Ta4V6SnSi in P-3m1, trigonal was studied in PET-OMat-S (machine-learned potential), where its mean atomic volume equals 15.5 Å3/atom.
Within MACE-MPA-0 (machine-learned potential), MgCo2AsP in I4mm is found to have a mean atomic volume of 13.9 Å3/atom.
Within OFR2, Sc2Pt8As in P4/mmm, tetragonal is found to have a mean atomic volume of 15.9 Å3/atom.
Within r2SCAN meta-GGA, SrMnSeO6 in P312 is found to have a mean atomic volume of 12.5 Å3/atom.
Within r2SCAN meta-GGA, CdHgZn2Te4 in Pmm2, orthorhombic (Pm ordered phase, 62% dissimilar pairs) is found to have a mean atomic volume of 31.8 Å3/atom.
AgZnBi in C2/m (+1.2% biaxial strain in the (010) plane) was studied in HSE06 hybrid DFT, where its mean atomic volume equals 23.3 Å3/atom.
Within mBEEF, Sr2Pd4As3 in I-4m2, tetragonal is found to have a mean atomic volume of 20.6 Å3/atom.
Within GGA-PBEsol, La3Cu2Ge4 in C2/m (+2.4% uniaxial strain along [100]) is found to have a mean atomic volume of 22.0 Å3/atom.
Within MACE-MPA-0 (machine-learned potential), RhCu5Ir3 in Imm2, orthorhombic is found to have a mean atomic volume of 13.1 Å3/atom.
Within SevenNet-l3i5 (machine-learned potential), Sc4Pd5In in P4/mmm, tetragonal is found to have a mean atomic volume of 18.3 Å3/atom.
Nb in Fm-3m, cubic was studied in r2SCAN meta-GGA, where its mean atomic volume equals 18.7 Å3/atom. Experiment gives Nb (Im-3m) a volume of 18.56 Å³/atom (diffraction).
C4O2S4 in P21/c, monoclinic (at 1.5 GPa) was studied in PET-OMat-S+D3(BJ) (machine-learned potential), where its mean atomic volume equals 15.6 Å3/atom. Measurements on C4O2S4 (P21/c) at ambient pressure find a volume of 17.27 Å³/atom (293 K, diffraction).
MnFe2MgN in P4/mmm (+2% biaxial strain in the (001) plane) was studied in DFT-LDA, where its mean atomic volume equals 10.5 Å3/atom.
Within r2SCAN+D3(BJ), C2H6Zn in P21/c, monoclinic (at 4 GPa) is found to have a mean atomic volume of 7.5 Å3/atom.
Within r2SCAN+D3(BJ), 2H-NbS2 in P63/mmc (+1.5% uniaxial strain along [1-100]) is found to have a mean atomic volume of 19.3 Å3/atom.
Within PET-OMat-S (machine-learned potential), KMoOsO6 in P312 is found to have a mean atomic volume of 16.1 Å3/atom.
Within GGA-PBEsol, TiAu6Sn in C2/m is found to have a mean atomic volume of 17.5 Å3/atom.
Within GGA-PBEsol, Y2Mn3CoPb4 in P-4m2 (remark: not the ground state; doubtful: two programs disagree under PBEsol) is found to have a mean atomic volume of 21.0 Å3/atom.
YBrClI in P-1, triclinic (under uniaxial strain of -0.5% in the [010] direction) was studied in rVV10, where its mean atomic volume equals 30.5 Å3/atom.
Within r2SCAN meta-GGA, SrCaPd2O6 in Amm2, orthorhombic (under uniaxial strain of -0.8% in the [010] direction) is found to have a mean atomic volume of 11.7 Å3/atom.
Within GGA-PBEsol, V4Mo3Ru2 in P-3m1, trigonal is found to have a mean atomic volume of 13.8 Å3/atom.
Within r2SCAN meta-GGA, Sr2LuFeO6 in Fm-3m is found to have a mean atomic volume of 12.7 Å3/atom.
Within PET-MAD-S 1.6 (machine-learned potential), Ti2ZnN in R-3m, rhombohedral (under uniaxial strain of +2.4% in the [1-100] direction) is found to have a mean atomic volume of 13.0 Å3/atom.
Within r2SCAN meta-GGA, Zr4MoN4 in I4/m, tetragonal (biaxially strained by -0.75% in the (001) plane) is found to have a mean atomic volume of 12.6 Å3/atom.
Fe2Sn in P-3m1, trigonal was studied in r2SCAN meta-GGA (remark: doubtful), where its mean atomic volume equals 14.6 Å3/atom. Experimentally, Fe2Sn (P63/mmc) has a volume of 13.45 Å³/atom (diffraction).
Within rigid-ion Morse (force field), paraelectric BaAl2O4 (under uniaxial strain of +2.4% in the [0001] direction) is found to have a mean atomic volume of 14.9 Å3/atom. Measurements on unstrained BaAl2O4 (P6322) find a volume of 14.88 Å³/atom (diffraction).
Within rev-vdW-DF2, HfSSe in P63mc, hexagonal (under uniaxial strain of +0.75% in the [1-100] direction) is found to have a mean atomic volume of 23.8 Å3/atom.
Within r2SCAN meta-GGA, LuCoF5 in C2/c, monoclinic is found to have a mean atomic volume of 14.2 Å3/atom.
Within rev-vdW-DF2, MoHf2Se3Te3 in P3m1 is found to have a mean atomic volume of 25.6 Å3/atom.
RuNiCu in Imm2 (at 10 GPa) was studied in DFT-LDA, where its mean atomic volume equals 11.1 Å3/atom.
Within PET-MAD-S 1.6 (machine-learned potential), Al6AsP5 in Cm, monoclinic (under uniaxial strain of -2% in the [001] direction) is found to have a mean atomic volume of 20.7 Å3/atom.
Ga2Al4P5As in P3m1, trigonal (biaxially strained by -3% in the (0001) plane) was studied in r2SCAN+D3(BJ), where its mean atomic volume equals 19.8 Å3/atom.